First-principles data

According to PET-OMat-S (machine-learned potential), rhombohedral MgCd6S7 (R3m) ((0001) plane strained biaxially by +0.75%) has an energy relative to the unstrained structure of 0.868 meV/atom and a ⟨σ∥⟩ (tension positive) of 0.697 GPa.

According to r2SCAN, In2Te3 (I41md) has a volume of 42.4 A^3/atom. In the lab, In2Te3 (F-43m) shows a volume of 35.18 Å³/atom (diffraction).

At the HSE06 level, tetragonal Na2UF8 (I4/mmm) shows an a-axis lattice constant of 5.608 Å, a length of lattice vector c of 10.49 Å, a theoretical density of 4.388 g/cc, a mean distance to the closest neighbouring atom of 2.164 Å, a minimum first-shell distance around F of 2.103 Å and a longest F bond length in the first coordination shell of 2.103 Å. Experimentally, it has a = 5.27, c = 11.2 Å (single crystal, X-ray diffraction).

According to WC, tetragonal MnAu4Zn3 (I4/mmm) has a D(E) averaged from about 0.2 eV below to about 0.2 eV above EF of 0.265 states/eV per atom, a degree of spin polarisation around EF of -0.93 % and a maximum spin magnetic moment on a single atom of 3.820 μ_B.

According to LDA, trigonal GaAl2N2As (P3m1) ((10-10) plane strained biaxially by +1.5%) has a D(E) averaged from about 0.4 eV below to about 0.4 eV above EF of 0.142 states/eV per atom.

At the LDA level, Sn2S2SeTe (P21/m) shows a D(E) averaged from about 0.4 eV below to about 0.4 eV above EF of 0.198 states/eV per atom.

At the HSE06 level, Fr4K2ICl5 (P-3m1) (at 6 GPa) shows an electron band mass of 0.39 m₀.

According to PET-MAD-S 1.6 (machine-learned potential), monoclinic CuAg2NbS3Te (Cm) (Cm ordering, 50% unlike pairs) has a volume of 26.4 A^3/atom.

At the HSE06 level, orthorhombic Zn3MnO4 (Pmmm) shows a maximum spin magnetic moment on a single atom of 4.398 μ_B.

According to HISS, Lu2Cu2SrPbS6 (Amm2) (on the lattice of Lu2Cu2SrPbSe6) has a calculated Eg of 2.89 eV.

According to HSE06, tetragonal Cu2CrSe4 (P-42m) has a calculated Eg (direct) of 0.859 eV.

At the mBEEF level, trigonal Ca2NiPtO6 (P-3m1) (remark: doubtful) shows a hole effective mass (harmonic mean over directions) of 1.835 m₀.